Task: estimate the DFT-HSE06 result for a V_S× center (next to 4 Sc) in Sc₅CuS₈ [F4̄3m] (cell size N_atoms = 28).
Answer: calculated widest DOS gap near the Fermi level E_F 1.259 eV, calculated gap between the highest occupied and lowest unoccupied levels 0.793 eV, net μ_spin per cell 0.000 μ_B and largest atomic spin magnetic moment 0.000 μ_B

Measurements on CdSiAs2 (I-42d) find a band gap of 1.6 eV (chalcopyrite, 298 K).
Q: What does DFT-HSE06 give for chalcopyrite CdSiAs2 [I-42d]?
A: The calculated widest DOS gap near the Fermi level E_F is 1.435 eV and the calculated gap between the highest occupied and lowest unoccupied levels is 1.435 eV.

As measured, BiS2 (C2/m) has an optical gap of 1.1 eV (at an unstated temperature, by UV-Vis-NIR spectroscopy).
Q: What does rVV10 give for BiS₂ (bismuth disulfide) [C2/m]?
A: The calculated widest DOS gap near the Fermi level E_F is 0.957 eV and the calculated gap between the highest occupied and lowest unoccupied levels is 0.957 eV.

Q: What does GW (G0W0 from r2SCAN) give for an O_F center (site 4 of 6) in MgBi₂F₁₂ [P1̄] (substituted fraction x = 1/24)?
A: The calculated widest DOS gap near the Fermi level E_F is 4.691 eV and the calculated gap between the highest occupied and lowest unoccupied levels is 4.691 eV.

When HfS3 (P21/m) is measured, the optical gap is 2.8 eV (ZrSe3 type, optical absorption).
Q: What does DFT-HSE06 give for HfS3 [P21/m]?
A: The calculated widest DOS gap near the Fermi level E_F is 1.964 eV and the calculated gap between the highest occupied and lowest unoccupied levels is 1.964 eV.

Q: What does DD-r2SCANH give for a Te_Se center in ZrSn₂S₄Se₂ [C2/m] (substituted fraction x = 1/12)?
A: The calculated widest DOS gap near the Fermi level E_F is 1.236 eV and the calculated gap between the highest occupied and lowest unoccupied levels is 1.236 eV.

Task: estimate the DFT-PBEsol result for LuCuO₂ [R3̄m].
Answer: calculated widest DOS gap near the Fermi level E_F 2.448 eV and calculated gap between the highest occupied and lowest unoccupied levels 2.448 eV

Q: What does v2-sregTM give for an In_Pb center in NaPbIrH₆ [F4̄3m] (substituted fraction x = 1/4)?
A: The calculated widest DOS gap near the Fermi level E_F is 1.365 eV and the calculated gap between the highest occupied and lowest unoccupied levels is 0.000 eV.